Calculated properties

According to r2SCAN meta-GGA, Ca3Ni3Si2 (No. 62) has a volume of 20.4 Å³/atom. Measurements on Ca3Ni3Si2 (Pnma) find a volume of 20.84 Å³/atom (diffraction).
At the r2SCAN+rVV10 level, ScPu2Cl6 (No. 12) shows a volume of 26.0 Å³/atom.
At the r2SCAN meta-GGA level, Y2CrIr3 (No. 166) shows a volume of 17.7 Å³/atom.
According to r2SCAN meta-GGA, Li2Ag3PuO6 (No. 12) has a volume of 12.8 Å³/atom.
According to r2SCAN meta-GGA, Ti4Rh15Sn (No. 123) has a volume of 14.2 Å³/atom.
According to r2SCAN+rVV10, BaSrCdSb2 (No. 36) has a volume of 35.0 Å³/atom.
At the r2SCAN meta-GGA level, SrIn3Ga2 (No. 71) shows a volume of 25.4 Å³/atom.
According to r2SCAN+U, Na3Fe2PdO6 (No. 12) has a volume of 10.9 Å³/atom.
According to r2SCAN meta-GGA, Ca2MgPt4Sn3 (No. 115) has a volume of 21.8 Å³/atom.
According to r2SCAN meta-GGA, Yb2LuBiO6 (No. 14) has a volume of 14.2 Å³/atom.
According to r2SCAN+rVV10, Li3BaSb2 (C2/m) has a volume of 25.7 Å³/atom.
At the r2SCAN meta-GGA level, Co2RhIr (No. 119) shows a volume of 12.6 Å³/atom.
According to r2SCAN meta-GGA, Tl3BiF6 (C2/m) has a volume of 21.3 Å³/atom.
According to r2SCAN+rVV10, Rb2HoBiS4 (No. 10) has a volume of 27.5 Å³/atom.
At the r2SCAN meta-GGA level, CaNiAuSi2 (No. 119) shows a volume of 17.0 Å³/atom.
At the r2SCAN+U level, MgInPuCl6 (No. 163) shows a volume of 31.0 Å³/atom.